Calculated properties

MnO, (001) film, about 11 Å thick, with Co for the outermost Mn / DFT (PBE) / work function 3.90 eV
Cs₂P₃ (Fmmm, orthorhombic), Sr substituting for Cs (SrCs) (10-fold site), 25% Sr / DFT (PBEsol) (remark: doubtful: the moment doesn't fit the electron count, so bands are partly filled on this k-mesh) / net spin moment of the cell 0.765 μB / largest spin moment on one atom 0.056 μB
alpha-GeS, atomically thin sheet, 1 layer / rev-vdW-DF2 / electron affinity 3.54 eV; vs measured: GeS (Pnma): electron affinity = 4.11 eV (photoemission ionisation energy minus band gap)
Si2N2O, (110) film, about 14 Å thick / r2SCAN meta-GGA / ionization energy 6.94 eV
CuAlTi2O6 (R3), neutral Li interstitial, 40-atom cell, from the pure elements / SevenNet-0 (machine-learned potential) / defect formation energy -0.46 eV
romarchite (SnO), atomically thin sheet, 4 layers / r2SCAN+D3(BJ) / ionization energy 4.26 eV; vs measured: SnO (P4/nmm): ionisation energy = 4.65 eV (film, p-type, measured in air, photoelectron spectroscopy in air)
Ni2GeSi (Pmc21), (010) surface, 16.9 Å film / DFT (PBEsol) / density of states within about 0.2 eV of the Fermi level 0.425 states/eV per atom
Zr₃S₄Se₂ (C2/m, monoclinic), atomically thin sheet, 2 layers / DFT-LDA / ionization energy 6.06 eV